Simulation summary

Crystal & Symmetry & Case & Method & Remark & V/N [Å³ per atom] & measured \\
\hline
monoclinic Ge2S5SbSc & Cm & - & PET-OMat-S (machine-learned potential) & - & 24 & - \\
triclinic AsBr5IInNa2 & P1 & - & PET-MAD-S 1.6 (machine-learned potential) & - & 33 & - \\
tetragonal Nb-Ag compound Nb8Ag & I4/mmm & (001) plane strained biaxially by +1% & PET-OMat-S (machine-learned potential) & - & 18 & - \\
orthorhombic tridymite (silica) & C222_1 & at a pressure of 3 GPa & GGA-PBEsol & - & 13 & SiO2 (C2221) at ambient pressure: volume 15.08 Å³/atom (diffraction) \\
tetragonal La-Cu-Al-Ga compound LaCuAl2Ga & I4mm & - & PBEsol+D3(BJ) & - & 18 & - \\
orthorhombic Cu2GeS2Se2Zn & Fmm2 & - & r2SCAN+SOC & - & 20 & - \\
orthorhombic La-In compound La3In2 & Immm & - & PET-OMAD-S (machine-learned potential) & - & 30 & - \\
tetragonal Fe-Rh-Al compound FeRhAl2 & P4/mmm & - & HSE & - & 12 & - \\
hexagonal lead telluride & P6_3/mmc & (11-20) plane strained biaxially by +2.4% & LC-ωPBE+SOC & - & 35 & unstrained PbTe (Fm-3m): volume 33.73 Å³/atom (diffraction) \\
triclinic AsAu2PSe8 & P1 & - & r2SCAN+rVV10+SOC & - & 29 & - \\
monoclinic Ca3Sn2PbTe6 (calcium tin lead telluride) & C2/m & - & SevenNet-0 (machine-learned potential) & - & 34 & - \\
tetragonal Na2O4SiSr & I-42m & - & GGA-PBEsol & - & 13 & - \\
Sn5S2Te3 & Cm & -1% biaxial strain in the (001) plane & SevenNet-0 (machine-learned potential) & doubtful: it relaxed to a cell whose proportions differ from the given one's by over 8% & 30 & - \\
NaLiSc2Se4 & I-4 & - & r²SCAN & - & 29 & - \\
tetragonal MoFe3Si2 (molybdenum iron silicide) & P4/mmm & [001] axis strained uniaxially by -0.8% & HSE & - & 11 & - \\
orthorhombic Cu-In-Sn compound CuIn2Sn2 & Fmm2 & - & HSE & - & 24 & - \\